Task: estimate the PBE+D3 result for the (11-20) surface of MgCdS2 (P3m1) (12.2 Å film).
Answer: valence band maximum below the vacuum level 6.2 eV

Task: estimate the PBE+rVV10L result for SiC(10-10) (#194) (slab thickness = 9.9 Å) (remark: doubtful: it includes the strain energy of another functional's geometry).
Answer: surface formation energy 3.4 J/m²
Experimentally, SiC (phase not stated) has a mean surface energy of 2.8 J/m² (ceramic).

Task: estimate the r2SCAN result for Be2YN2Br(11-20) (#187) (slab thickness = 4.7 Å) (remark: doubtful: the cells may differ in a second way, such as a distortion that only some of them made, so their differences needn't come from the stated change).
Answer: valence band maximum below the vacuum level 4.2 eV

Task: estimate the LDA result for the (111) surface of fluorite-type CoSi2 (Fm-3m) (9.2 Å film).
Answer: E_vac − EF 5.4 eV
As measured, CoSi2 (Fm-3m) has a work function of 4.4 eV.

Task: estimate the LDA result for an isolated sheet of Ge2SbAlS5 (#156) (layer number N = 1) (remark: doubtful).
Answer: valence band maximum below the vacuum level 5.1 eV

Q: What does PET-OMat-S (machine-learned potential) give for BaSrZnAs2 (#156)?
A: The bulk modulus K is 35 GPa.

Task: estimate the PET-OMat-S (machine-learned potential) result for AuYSe2 (P3m1).
Answer: bulk modulus K 29 GPa

Q: What does PBE+D3(BJ) give for an isolated sheet of ordered SnS0.5Se1.5 (#12) (layer number N = 1)?
A: The valence band maximum below the vacuum level is 6.0 eV.

Q: What does HSE06@PBE give for ordered GeSe0.5Te0.5(010) (#8) (slab thickness = 6.1 Å)?
A: The CBM depth below vacuum is 4.1 eV.

Task: estimate the r2SCAN result for an Al substitutional on Ge in Heusler LiPd2Ge (12.5% Al-doped).
Answer: lattice parameter a 6.022 Å, average nearest-neighbor distance at the 8-coordinate dopant site 2.601 Å and relative change in volume per atom -0.266 %

Task: estimate the PBEsol result for a (0001) film of Mg3Au (about 13 Å thick, with Ag for the outermost Mg).
Answer: DOS within ~0.2 eV of EF 0.411 states/eV per atom

Task: estimate the r2SCAN result for a K substitutional on Na in NaLuS2 (#166) (1 out of 7).
Answer: ΔE_sub 0.1 eV

Q: What does PBE give for B20 NiSi(001) (slab thickness = 11.3 Å)?
A: The surface formation energy is 0.8 J/m².

Q: What does r2SCAN give for a neutral C interstitial in Ta4Co2N (Fd-3m) (28-atom cell, from the pure elements) (remark: doubtful: it includes the strain energy of another functional's geometry)?
A: The ΔEf is 0.4 eV.

Q: What does LDA give for an isolated sheet of tetragonal BiOI (#129) (layer number N = 1)?
A: The direction-averaged hole mass mh (harmonic mean) is 0.477 m₀.

Task: estimate the PBEsol result for Na3BaSr2P3 (#38).
Answer: mean bond length at the Ba site for 11-fold coordination 3.422 Å

Task: estimate the rSCAN result for tetragonal HfO2(101) (slab thickness = 11.7 Å).
Answer: valence band maximum below the vacuum level 7.2 eV

Task: estimate the r2SCAN result for the neutral Sc vacancy (site 1 of 2) in GeSc2Te4 (#119) (35-atom supercell, elemental reference states).
Answer: ΔEf 4.1 eV

Q: What does PBE+D3(BJ) give for an isolated sheet of HfSn2S6 (#12) (layer number N = 1)?
A: The direction-averaged hole mass mh (harmonic mean) is 0.377 m₀.

Task: estimate the PBEsol result for ordered Si0.5Ge0.5C(110) (#123) (slab thickness = 6.4 Å) (remark: doubtful: it includes the strain energy of another functional's geometry).
Answer: surface formation energy 1.1 J/m²

Q: What does PBE+D3(BJ) give for an isolated sheet of WS2 (#194) (layer number N = 1)?
A: The CBM depth below vacuum is 3.8 eV.
In the lab, WS2 (R3m) shows an electron affinity of 3.62 eV (film, 1 layer, inverse photoemission with UPS).

Task: estimate the LDA result for hcp Zn(10-10) (#194) (slab thickness = 9.0 Å) (remark: doubtful).
Answer: DOS within ~0.4 eV of EF 0.300 states/eV per atom

Q: What does PBE+D3 give for ordered AlP0.5As0.5 (#8) (biaxially strained by -3.6% in the (11-20) plane ({110} in cubic notation))?
A: The calculated width of the largest electronic gap close to EF is 0.739 eV and the calculated energy gap between occupied and unoccupied states is 0.739 eV.

Q: What does PBEsol give for alpha-MoSi2(100) (#139) (slab thickness = 8.0 Å)?
A: The E_vac − EF is 4.9 eV.
Measurements on MoSi2 (I4/mmm) find a work function of 4.73 eV.

Q: What does PET-OMAD-S (machine-learned potential) give for ordered MgSn0.5Si0.5N2(100) (#82) (slab thickness = 7.1 Å) (remark: doubtful: the cells may differ in a second way, such as a distortion that only some of them made, so their differences needn't come from the stated change)?
A: The surface formation energy is 2.9 J/m².

Q: What does r2SCAN give for ordered Mg0.5Cd0.5Sc2Al (#166)?
A: The DOS within ~0.4 eV of EF is 0.645 states/eV per atom.

Q: What does PBE give for K4SbP2 (#63)?
A: The average P nearest-neighbor distance is 2.516 Å.

Task: estimate the PBE result for a (100)-cut slab of ordered W0.8Mo0.2 (slab thickness ca. 13 Å, Miller indices {211} in the underlying cubic lattice, Nb substitution at the outermost W positions).
Answer: DOS within ~0.2 eV of EF 0.692 states/eV per atom

Q: What does r2SCAN+D3(BJ) give for an isolated sheet of TiS3 (#11) (2-layer stack)?
A: The cleaving energy is 0.4 J/m².

Q: What does PBE give for ordered PtSSe0.5Te0.5(010) (#8) (slab thickness = 5.6 Å)?
A: The E_vac − EF is 5.3 eV.

Q: What does PBE give for a neutral As vacancy in Mg6As2BiSb (Fmm2) (30-atom cell) (remark: doubtful: the moment doesn't fit the electron count, so bands are partly filled on this k-mesh)?
A: The total spin moment per cell is 0.778 Bohr magnetons and the maximum local spin moment is 0.030 Bohr magnetons.

Task: estimate the r2SCAN result for the (11-20) surface of MoN (P63/mmc) (7.1 Å film).
Answer: E_vac − EF 4.2 eV
As measured, MoN (phase not stated) has a work function of 5.33 eV (capacitor top electrode material).